Calculated properties

Calculations on monoclinic PbO2 (plumbic oxide) [C2/m] with DFT (r2SCAN) yield a volume of 14.7 Å³ per atom. In experiments on PbO2 (P42/mnm), the volume is 13.87 Å³/atom (diffraction).

Calculations on monoclinic Ge7Sn [Cm] with DFT (r2SCAN) yield a volume of 24.3 Å³ per atom.

With SG4, we obtain for hexagonal ZnBaSi [P-6m2] a volume of 25.6 Å³ per atom. As measured, ZnBaSi (P63/mmc) has a volume of 26.90 Å³/atom (diffraction).

Calculations on cubic GaZnCaSr [F-43m] with SevenNet-0 (machine-learned potential) yield a volume of 27.3 Å³ per atom.

Calculations on rhombohedral Sn3Ge6Si [R3m] with DFT (PBEsol) yield a volume of 25.9 Å³ per atom.

Calculations on tetragonal Fe2Sr2OS2F2 [I4/mmm] with r2SCAN+rVV10 yield a volume of 15.9 Å³ per atom. In experiments on it, the volume is 16.32 Å³/atom (293 K, diffraction).

With DFT-LDA, we obtain for rhombohedral PbAl2Br6 [R3] a volume of 30.9 Å³ per atom.

With DFT (r2SCAN), we obtain for orthorhombic PdMo2Si3 [Amm2] a volume of 14.0 Å³ per atom.

With OFR2, we obtain for trigonal Al2Pt3PdZr2 [P3m1] a volume of 16.9 Å³ per atom.

Calculations on orthorhombic Pb2HfGeO8 [Immm] with DFT (r2SCAN) yield a volume of 12.5 Å³ per atom.

With MACE-MPA-0 (machine-learned potential), we obtain for cubic VTi [Pm-3m] (remark: not the ground state) a volume of 14.6 Å³ per atom.

Calculations on tetragonal SnIrNiTi [I-4m2] with hybrid DFT (HSE06) yield a volume of 15.1 Å³ per atom.

Calculations on Sc4InGa [Amm2] with PET-MAD-S 1.6 (machine-learned potential) yield a volume of 21.7 Å³ per atom.

Calculations on rhombohedral Mg4CdS2Se3 [R3m] with DFT (PBEsol) yield a volume of 25.1 Å³ per atom.

Calculations on Mg2CdZnSe4 [R3m] with MS-PBEl yield a volume of 26.6 Å³ per atom.

Calculations on tetragonal ZrS (zirconium monosulfide) [P4/nmm] (+1.6% biaxial strain in the (110) plane) with DFT (r2SCAN) yield a volume of 18.5 Å³ per atom. Measurements on unstrained ZrS (P4/nmm) find a volume of 19.88 Å³/atom (diffraction).

Calculations on orthorhombic Ta3Nb [Immm] (at 8 GPa) with PET-OMAD-S (machine-learned potential) yield a volume of 16.9 Å³ per atom.

With DFT-LDA, we obtain for monoclinic P2SSe2 [C2/m] a volume of 19.6 Å³ per atom.

With HSEsol, we obtain for tetragonal CdMgS2 [P4/mmm] a volume of 18.6 Å³ per atom.

Calculations on rhombohedral Mo3N [R-3c] with DFT (PBEsol) yield a volume of 12.9 Å³ per atom.

Calculations on hexagonal AlNaSbH [P63mc] with r2SCAN+D3(BJ) yield a volume of 21.7 Å³ per atom.

Calculations on tetragonal Tl2TeCl2Br4 [I4/m] with hybrid DFT (HSE06) yield a volume of 33.8 Å³ per atom.

With DFT (PBEsol), we obtain for ZnCd3In2P2N8 [P1] a volume of 12.8 Å³ per atom.

Calculations on monoclinic Bi2Ba2O2TeS2 [C2/m] with HSE12s yield a volume of 27.5 Å³ per atom.